Calculated properties

PBE predicts that a freestanding sheet of indium(II) selenide (biaxial strain ε∥ = +4.8%) (remark: doubtful) has a hole conductivity effective mass (directional harmonic mean) of 1.849 m₀.
PBE predicts that Ge2Y2Te5 in P-3m1 has a hole conductivity effective mass (directional harmonic mean) of 0.614 m₀.
PBEsol predicts that AlCu2LaO4 in C2/m (remark: doubtful) has a hole conductivity effective mass (directional harmonic mean) of 3.174 m₀.
PBEsol predicts that α-quartz SiO2 in P3221 (-1% biaxial strain in the (0001) plane) (remark: doubtful) has a hole conductivity effective mass (directional harmonic mean) of 3.292 m₀.
optB88-vdW predicts that Al7GaP8 in Pm (-1% uniaxial strain parallel to [010]) has a hole conductivity effective mass (directional harmonic mean) of 0.435 m₀.
PBE+D3(BJ) gives SrSnS3 in Pnma (+4.5% uniaxial strain along [100]) a hole conductivity effective mass (directional harmonic mean) of 0.848 m₀, a total energy per atom referenced to zero strain of 6.752 meV atom⁻¹ and a uniaxial stress (tension positive) of 1.948 GPa.
PBE predicts that ZnSeO3 in Pbca has a hole conductivity effective mass (directional harmonic mean) of 2.738 m₀.
PBE+D3(BJ) predicts that Hf2S3Se in P3m1 has a hole conductivity effective mass (directional harmonic mean) of 0.308 m₀.
GLLB-SC gives BiAgK2 in Cmcm (uniaxial ε_[100] = +1.5%, ε⊥ = 0) (remark: doubtful) a hole conductivity effective mass (directional harmonic mean) of 1.694 m₀.
BLYP predicts that Ti3Sr2BaO9 in Cmmm (remark: doubtful) has a hole conductivity effective mass (directional harmonic mean) of 1.154 m₀.
PBEsol+D3 gives SrCaO4 in I422 a hole conductivity effective mass (directional harmonic mean) of 1.121 m₀.
r2SCAN gives Al4GaP5 in R3m a hole conductivity effective mass (directional harmonic mean) of 0.341 m₀.
PBEsol gives SnHfSr2O6 in P4/mcc (remark: doubtful) a hole conductivity effective mass (directional harmonic mean) of 2.268 m₀.
rev-vdW-DF2 predicts that orthorhombic germanium(II) sulfide (+2.4% isotropic strain within the (100) plane) (remark: doubtful) has a hole conductivity effective mass (directional harmonic mean) of 0.540 m₀. Experiment gives unstrained GeS (orthorhombic layered, Pnma) a hole mass of 2.44 m_e (along c, 77 K, ARPES).
PBEsol gives Zr2HfSiO8 in P-4m2 (using the HfZr2TiO8 cell parameters) (remark: doubtful) a hole conductivity effective mass (directional harmonic mean) of 2.250 m₀.
r2SCAN predicts that Mg4SeTe3 in I-42m has a hole conductivity effective mass (directional harmonic mean) of 0.502 m₀.